DFT results

Formula, Space group, Case, Functional, Remark, Result, expt.
BaSrZrNbO6, "F-43m, cubic", (210)-oriented surface, DFT-r2SCAN, -, surface energy 1.42 J/m², -
ScTi2Al5, I4/mmm, -, isotropic Eliashberg theory in PBEsol, -, isotropic Migdal–Eliashberg critical temperature 0.0 K, -
Mg2Si2Sb3P, C2, -, r2SCANh, -, calculated band gap E_g 1.52 eV, -
Mg2NbN3, "Cmc2_1, orthorhombic", -, DFT-r2SCAN, -, volume per atom 13.2 Å³ per atom, -
Zr4N3, "R-3m, rhombohedral", -, DFT-r2SCAN, -, "spread of the SC gap Δ(k) over the FS (r2SCAN, incl. any SOC correction) 45 %; intrinsic London penetration depth from r²SCAN, with any correction for spin-orbit coupling 73 nm; ξ_clean (r²SCAN, incl. spin-orbit coupling correction, if any) 49 nm; r2SCAN λ⟨ω²⟩ with spin-orbit correction where applied 858 meV²; r2SCAN logarithmically averaged phonon energy ħω_log, with the spin-orbit coupling correction if any 26.7 meV", -
Fe5(PO4)4, "P-1, triclinic", -, Boltzmann equation in r2SCAN+U, -, "proportion of κ_lat due to intermode phonon tunnelling at room temperature (Boltzmann transport, r²SCAN+U) 21.55 %; average frequency-normalised phonon broadening at room temperature from r2SCAN+U Boltzmann transport calculations 3.78 %", -
Pd2Au, "Immm, orthorhombic", -, DFT-r2SCAN, the magnetic order is undecided, maximum magnetic moment on an individual atom 0.21 Bohr magnetons; spontaneous magnetization 0.11 T; magnitude of the spin polarisation of the Fermi-level density of states 55 %; E(lowest non-FM order) − E(FM) 3 meV per magnetic atom, -
AlGeO3, P-31m, "wavelength: 213, thickness: 1200, diameter: 40, bias: 3, gap: HSE06, bands: semilocal, electron mobility: 60", a device simulation on DFT inputs, with an input set by hand, electron mobility (μ_e) in the PD 60.0 cm²/Vs, -
InGa2AlO6, "P-1, triclinic", temperature: 300, Boltzmann equation in r2SCAN, -, "average lattice thermal conductivity at room temperature from the Boltzmann transport equation with r2SCAN 12.71 W/(m·K); lattice thermal conductivity along the least conductive direction at room temperature (r2SCAN) 10.24 W/(m·K); lattice thermal conductivity anisotropy κ_max/κ_min at room temperature (r2SCAN) 1.58; mode-averaged phonon linewidth normalized by frequency at room temperature with the r2SCAN meta-GGA 1.1 %; relative coherence contribution to the lattice thermal conductivity at room temperature (BTE, r2SCAN) 3.00 %", -
trirutile magnesium tantalate, -, -, r2SCANh, -, calculated E_g^dir 4.30 eV; calculated fundamental gap including spin–orbit effects 4.25 eV; mass per unit volume 7.86 g/cm^3; signed distance to the hull of all other phases (positive above) 5 meV per atom, "optical gap = 4.28 eV (at an unstated temperature, from the absorption edge in transmission, on a single crystal)"
Ba2ThS4, "Pbam, orthorhombic", (110)-oriented surface, r2SCAN+rVV10, -, ionization potential (IP) 3.58 eV, -
Na6Hf2O7, "P-1, triclinic", -, DFT-r2SCAN, -, net spin moment 0.00 μB/atom, -
Pb2OF2, "P4_2/nmc, tetragonal", -, "r2SCAN with independent particles and HSE06's gap, at long wavelengths", -, static birefringence Δn (IPA) 0.022; static refractive index in the independent-particle approximation 2.00, -
ScNb3C4, Cmmm, -, DFT-r2SCAN, -, calculated band gap E_g 0.00 eV, -
Sr2Au3As, Imm2, (031) surface, DFT-r2SCAN, -, surface energy 0.84 J/m², -
ordered InSb0.5As0.5, "P-4m2, tetragonal", (112)-oriented surface, r2SCAN+rVV10, -, surface energy 0.58 J/m², -